formula; symmetry; functional; atomic volume [A^3/atom]; experimental value
trigonal V₁₀Ge₆C; P3̄1m; DFT-r2SCAN; 13.1; -
Cs2PaUSe6; Fm-3m; r2SCAN+rVV10; 32.8; -
TaMn4Pt; F-43m; DFT-r2SCAN; 13.7; -
trigonal Ba₃Fe₂ZrO₈; P3̄m1; r2SCAN+U; 16.0; -
KFeAs2O7; P-1; r2SCAN+U; 14.3; -
hexagonal AgAuZn; P6̄m2; DFT-r2SCAN; 16.5; -
tetragonal Zr₆RuIr; I4/mmm; DFT-r2SCAN; 20.2; -
tetragonal Ir₃Ga₅; P4̄n2; DFT-r2SCAN; 15.1; volume 15.05 Å³/atom (diffraction)
Na3Cr2P3S12; P21/c; DFT-r2SCAN; 24.0; volume 23.59 Å³/atom (diffraction)
nickelskutterudite (NiAs3); Im-3; DFT-r2SCAN; 18.1; -
tetragonal CrMn₂Ir; P4/mmm; DFT-r2SCAN; 14.0; -
BaAuGa2Sn; I4mm; DFT-r2SCAN; 24.7; -
Sc6C3P; P21/m; DFT-r2SCAN; 15.6; -
cubic Mg₃AgIn; Pm3̄m; DFT-r2SCAN; 21.1; -
trigonal RhIr₂O₆; P321; DFT-r2SCAN; 10.4; -
monoclinic Sc₈GeTe₃; Pm; DFT-r2SCAN; 23.2; -
monoclinic LaRuP₂; P2₁/m; DFT-r2SCAN; 20.1; -
trigonal K₃ZnNi₂F₉; P3̄m1; r2SCAN+U; 13.0; -
monoclinic PrGdCl₃; C2/m; r2SCAN+rVV10; 27.8; -
orthorhombic Ba₃Cu₃Ga₈; Immm; DFT-r2SCAN; 22.0; -
monoclinic Sr₄AsSe₂I; P2/m; r2SCAN+rVV10; 32.5; -
monoclinic Rb₂NaInI₄; P2/m; r2SCAN+rVV10; 42.8; -
tetragonal La₂RhZn₇; P4̄m2; DFT-r2SCAN; 19.1; -
monoclinic V₄Mo₅; C2/m; DFT-r2SCAN; 14.5; -
cubic RbPu₃Br₈; Pm3̄m; r2SCAN+rVV10; 32.6; -
orthorhombic Ag₂Al₃; Immm; DFT-r2SCAN; 16.4; -
tetragonal CaCuAuGa₂; I4̄m2; DFT-r2SCAN; 19.0; -
triclinic C₁₂H₃₄N₂Nd₂O₂₆P₄; P1̄; r2SCAN+rVV10; 9.4; -
rhombohedral K₂Ta₃WO₁₂; R3̄m; DFT-r2SCAN; 15.7; -
TiPt2Cu; I4/mmm; DFT-r2SCAN; 14.2; -
cubic Ta₂WFe; Fm3̄m; DFT-r2SCAN; 15.6; -
K3ScU2Se6; C2/m; r2SCAN+rVV10; 28.8; -